Task: estimate the PBEsol result for Ag3Na3O2I2 (No. 115) ((001) in-plane biaxial strain of +2%, no out-of-plane cell relaxation).
Answer: computed min. direct gap 1.468 eV

Task: estimate the PBE result for ordered In0.5Al0.5N (No. 156) (constrained to the ScAlN2 lattice).
Answer: computed min. direct gap 0.839 eV
When In0.5Al0.5N (alloy, wurtzite, P63mc) is measured, the optical gap is 2.56 eV (film, sputtered on sapphire, degenerate n-type 10^20-10^21 cm-3, Burstein-Moss shifted).

Q: What does LDA give for anatase-type tin dioxide (No. 141) (ε_[110] = -2%, uniaxial)?
A: The computed min. direct gap is 1.719 eV.
Experimentally, SnO2 (P42/mnm) has a band gap of 3.5 eV (n-type electrode).

Task: estimate the PBE result for tetragonal sodium niobate (No. 127).
Answer: computed min. direct gap 1.930 eV
Experiment gives NaNbO3 (Pbcm) a smallest direct gap of 4.45 eV (295 K, spectroscopic ellipsometry).

Q: What does PBEsol give for calcite-type chromium borate (magnetic moments reversed on every other (0001) plane)?
A: The computed min. direct gap is 1.481 eV.

Q: What does HSE06 give for SrK2C2O6 (No. 166)?
A: The computed min. direct gap is 5.711 eV.

Task: estimate the HSE06@PBE result for ZrSiO4 (zirconium silicate) (No. 12).
Answer: computed min. direct gap 6.432 eV

Q: What does HSE06 give for a two-dimensional crystal of ordered Cd0.5Mg0.5Cl2 (+0.8% in-plane biaxial strain)?
A: The computed min. direct gap is 5.622 eV.

Q: What does PBEsol give for Ga3Sc2AlPN5 (P3) (+4.5% biaxial strain in the (11-20) plane)?
A: The computed min. direct gap is 1.948 eV.

Task: estimate the r²SCAN result for CdSbS2Br (No. 12) (ε_[100] = +3%, uniaxial).
Answer: computed min. direct gap 1.909 eV

Task: estimate the HSE06@PBE result for BiAuCl4 (No. 65) (under an applied pressure of 1.5 GPa).
Answer: computed min. direct gap 2.007 eV

Q: What does rSCAN give for AlGaScInO6 (No. 146)?
A: The computed min. direct gap is 3.765 eV.

Q: What does GW (G₀W₀@PBE) give for PbCsBrCl2 (No. 123)?
A: The computed min. direct gap is 2.877 eV.
In the lab, PbCsBrCl2 (alloy, Pnma) shows a band gap of 2.88 eV.

Q: What does LDA give for ordered Mg0.25Zn0.75O (No. 38)?
A: The computed min. direct gap is 1.181 eV.
In the lab, Mg0.25Zn0.75O (alloy, wurtzite, P63mc) shows a band gap of 3.8 eV (film, 300 K, optical absorption).

Task: estimate the GFN1-xTB (tight binding) result for MoSSe (No. 8) (biaxial ε_∥ = +1.5%, (100) plane) (remark: doubtful: it relaxed to a cell whose proportions differ from the given one's by over 8%).
Answer: computed min. direct gap 0.818 eV

Task: estimate the HSE06@PBE result for RbBr2Cl (No. 123) (constrained to the CsBr2Cl lattice) (remark: doubtful: the step to a band edge, which was taken from another method's bands, may not hold here).
Answer: computed min. direct gap 2.924 eV